Calculated properties

Within DFT (PBEsol), N2 Nb1 Ta1 (P-3m1) is found to have an average volume per atom of 11 A^3/atom.

CI2Se4 (Pna21) (at 4 GPa) was studied in DFT-LDA, where its electron effective mass equals 0.32 m_0.

Within AM05, Ba4Hf3TiO11 (P4mm) is found to have an electronic DOS in a window of about ±0.4 eV centered on the Fermi energy of 0.276 states/eV per atom.

Within DFT (r2SCAN), Hg1 Na1 Se1 (C2/m) is found to have an electron effective mass of 0.36 m_0.

I1 Li1 O3 (P6_3) was studied in DFT (PBEsol), where its lowest optical phonon frequency at Γ (imaginary shown as negative) equals 111.8 cm^-1, its mean electronic dielectric constant ε∞ equals 4.080, its static refractive index n(0) averaged over directions equals 2.020 and its refractive index difference ne − no equals -0.132. In the lab, it shows an electronic permittivity of 3.61 (in the basal plane, measured optical dielectric tensor), a refractive index of 1.86 (single crystal) and a size of the birefringence of 0.15 (α, single crystal, approximate, no - ne).

Fe1 Ga1 Mn1 V1 (F-43m) was studied in rVV10, where its average volume per atom equals 12 A^3/atom.

Cu1 Hf1 Sc2 (P4/mmm) was studied in PET-OMat-S (machine-learned potential), where its elastic constant C44 equals 50.31 GPa, its Voigt-Reuss-Hill Poisson ratio ν_VRH equals 0.291, its polycrystalline longitudinal sound velocity equals 4.332 km s⁻¹, its transverse wave speed cT in a polycrystalline solid equals 2.352 km s⁻¹ and its Debye temperature ΘD from the average sound velocity equals 287.0 K.

Within MEAM (force field), MnNi3Co2 (Amm2) (remark: without LO-TO splitting) is found to have a highest optical phonon frequency at Γ of 296 cm^-1.

Within DFT-LDA, FeIrAs (P-62m) is found to have a net magnetic moment μ of 0.7 Bohr magnetons per atom.

Within BLYP, Hg4 Mg1 S1 Te4 (I-4m2) (remark: doubtful: it includes the strain energy of another functional's geometry) is found to have a heat of formation of -0.2 eV atom⁻¹.

Within DFT (PBEsol), Cl2 Zn1 (Pnnm) is found to have a lowest optical phonon frequency at Γ (imaginary shown as negative) of 14.02 cm^-1, a mean electronic dielectric constant ε∞ of 4.107 and a static refractive index n(0) averaged over directions of 2.027. Measurements on Cl2 Zn1 (phase not stated) find a refractive index of 1.687 (at 589 nm, uniaxial).

Hf1 N2 Ti1 Zr2 (Amm2) was studied in DFT (PBEsol), where its heat of formation equals -1.4 eV atom⁻¹.

Within hybrid DFT (HSE06), Ba1 F1 La1 Te2 (P4/nmm) is found to have a heat of formation of -2.5 eV atom⁻¹.

Within DFT-LDA, Ag2 Ca1 S2 (P-3m1) (under an applied pressure of 10 GPa) is found to have an electron effective mass of 0.16 m_0.

CdBi2 (P-3m1) was studied in DFT (r2SCAN), where its electronic DOS in a window of about ±0.2 eV centered on the Fermi energy equals 0.452 states/eV per atom and its ⟨vF⟩ equals 7.510 10⁵ m/s.

Within DFT (r2SCAN), S1 Se1 Te1 Zn3 (Imm2) is found to have a longest Se bond length in the first coordination shell of 2.464 angstrom.

In2 O7 Ti2 (C2/m) (under biaxial strain of +2% in the (001) plane, other dimensions fixed) was studied in DFT (r2SCAN) (remark: doubtful: two programs disagree under PBEsol), where its energy relative to the unstrained structure equals 10.32 meV atom⁻¹.

W3S2Se4 (P3m1) (+1.5% uniaxial strain along [11-20]) was studied in r2SCAN+D3(BJ), where its directionally averaged hole effective mass (harmonic mean) equals 0.821 m_0, its energy relative to the unstrained structure equals 2.712 meV atom⁻¹ and its uniaxial stress (+ tensile, − compressive) equals 2.887 GPa.

Within DFT-LDA, B4 Mo3 V1 (P-1) is found to have an electronic DOS in a window of about ±0.4 eV centered on the Fermi energy of 0.519 states/eV per atom.

Au2InBi2 (P63/mmc) was studied in DFT (r2SCAN), where its electronic DOS in a window of about ±0.2 eV centered on the Fermi energy equals 0.345 states/eV per atom.

Within DFT (PBEsol), Nb1 Sn2 (P6_422) is found to have an average volume per atom of 20 A^3/atom. As measured, Nb1 Sn2 (Fddd) has a volume of 22.12 Å³/atom (diffraction).

Within r2SCAN+rVV10, Ge4 Li4 Y3 (Immm) is found to have a calculated E_gap of 0.0 eV.

Within DFT-LDA, Cs1 Rb3 Sn2 Zn2 (Pm) is found to have a heat of formation of -0.2 eV atom⁻¹.

Within r2SCAN+D3(BJ)-ATM, C6H14N2 (P2_1/c) (under biaxial strain of +1.5% in the (001) plane) is found to have a directionally averaged hole effective mass (harmonic mean) of 2.317 m_0.